DFT results

According to HSE06, C11H11F5O3S [P-1] has a computed electronic band gap of 3.27 eV.
At the HSE06 level, TiTeSe4 [C2/m] shows a computed electronic band gap of 0.50 eV.
According to HSE06, AcO6TeTl [P-31c] has a computed electronic band gap of 3.49 eV.
At the r2SCAN level, CuIrNi2Sc4 [R-3m] shows a computed electronic band gap of 0.00 eV.
According to HSE06, Gd6MgSi2S14 [P3] has a computed electronic band gap of 2.94 eV.
At the r2SCAN level, Rh2SnAs [P21/m] shows a computed electronic band gap of 0.00 eV.
At the r2SCAN+rVV10 level, BrF2 [P1] shows a computed electronic band gap of 2.95 eV.
According to HSE06, HfNi2Se3 [P2_1/m] has a computed electronic band gap of 0.00 eV.
At the HSE06 level, MoMn2P12 [C2/c] shows a computed electronic band gap of 0.76 eV.
According to r2SCAN, AgF6Ir [I-4m2] has a computed electronic band gap of 0.50 eV.
At the HSE06 level, Cs3Na2P3Sn [Cmce] shows a computed electronic band gap of 1.95 eV.
At the r2SCAN level, Mo3PtTi4 [Pmmm] shows a computed electronic band gap of 0.00 eV.
According to HSE06, Cu2O4TbY [P-3m1] (remark: 4f levels left out) has a computed electronic band gap of 3.93 eV.
According to HSE06, HfV4S8 [P63/mmc] has a computed electronic band gap of 1.20 eV.
At the HSE06 level, AlCr3Mg2S8 [R-3m] shows a computed electronic band gap of 2.83 eV.
At the HSE06 level, AmCl6Cs2 [I4/mmm] shows a computed electronic band gap of 1.65 eV.
At the r2SCAN level, GaLaPt2Si [P4/nmm] shows a computed electronic band gap of 0.00 eV.
At the r2SCAN level, Mg2Sn [Pnma] shows a computed electronic band gap of 0.00 eV. Experimentally, Mg2Sn (Fm-3m) has a band gap of 0.35 eV (an indirect gap, extrapolated to 0 K).
At the HSE06 level, Br2HLaO [P2_1/m] shows a computed electronic band gap of 4.82 eV.
According to r2SCAN, Au3La4Ni [Pmm2] has a computed electronic band gap of 0.00 eV.
At the HSE06 level, As3Cs6In [P2_1/m] shows a computed electronic band gap of 1.40 eV.
At the HSE06 level, Be2F6NaTl [C2/c] shows a computed electronic band gap of 6.54 eV.
According to HSE06, Cl6Ga2U [P2_1/c] has a computed electronic band gap of 3.11 eV.
At the r2SCAN+rVV10 level, Rb3Se2Te [P-62m] shows a computed electronic band gap of 0.80 eV.
At the HSE06 level, K2PaUTe4 [P2/m] shows a computed electronic band gap of 0.00 eV.
According to HSE06, Br6InSnY [P312] has a computed electronic band gap of 3.44 eV.
According to HSE06, Na2PdPtO4 [P2/m] has a computed electronic band gap of 2.76 eV.
At the r2SCAN+rVV10 level, Li2SrPbBr6 [R3] shows a computed electronic band gap of 3.80 eV.
According to r2SCAN, AgCaSr [Cmcm] has a computed electronic band gap of 0.00 eV.
At the r2SCAN+rVV10 level, Tl3Bi3NpSe8 [R-3m] shows a computed electronic band gap of 0.69 eV.
According to HSE06, C14H12CoN4O2 [C2/c] has a computed electronic band gap of 4.01 eV.
At the HSE06 level, AlCr2S4 [Fd-3m] shows a computed electronic band gap of 0.00 eV.